Calculated properties

We ran r²SCAN on a Pd dopant on a Cu site (Pd_Cu) (site 1 of 2) in MnPtCu2 in I-4m2 (1 of 16 replaced) and found that its lattice constant a is 3.787 Å, its lattice constant c is 7.419 Å, its mean distance from the doped site to its 12 nearest neighbours is 2.687 Å and its change in volume per atom is 0.904 %.
We ran r²SCAN+D3(BJ) on TiHfTaSe6 in P3m1 and found that its lattice constant a is 3.595 Å and its lattice constant c is 18.47 Å.
We ran r²SCAN on NbCo2Cu in Fm-3m and found that its lattice constant a is 5.798 Å.
We ran r²SCAN on Si substituting for As in YPt5As in P4/mmm (1 in 4) and found that its lattice constant a is 4.061 Å, its lattice constant c is 7.160 Å, its mean distance from the doped site to its 8 nearest neighbours is 2.487 Å and its change in volume per atom is -0.907 %.
When substitutional Al (Al_Si) (site 1 of 4) in Si in C2/m (dopant: Al, 6.25%) is calculated with r²SCAN, the lattice constant a is 13.90 Å, the lattice constant b is 3.838 Å, the lattice constant c is 6.425 Å, the mean distance from the doped site to its 4 nearest neighbours is 2.451 Å and the change in volume per atom is 1.497 %.
When Pd substituting for Sn in SrSnO3 in Imma (1 in 6) is calculated with r²SCAN, the lattice constant a is 5.685 Å, the lattice constant b is 8.015 Å, the lattice constant c is 5.749 Å, the mean distance from the doped site to its 6 nearest neighbours is 2.024 Å and the change in volume per atom is -1.245 %.
When a Ga dopant on a Cd site (Ga_Cd) in CdHgSTe in Cm (doped with 25% gallium, biaxially strained by +1.5% in the ordered crystal's own (11-20) plane) is calculated with GGA-PBEsol, the lattice constant a is 7.673 Å, the lattice constant b is 4.283 Å, the lattice constant c is 7.280 Å, the mean distance from the doped site to its 4 nearest neighbours is 2.583 Å and the change in volume per atom is -0.281 %.
We ran GGA-PBEsol on In7Te10 in R32 and found that its lattice constant a is 14.86 Å and its lattice constant c is 18.88 Å. In experiments on it, a = 14.873, c = 18.91 Å (diffraction).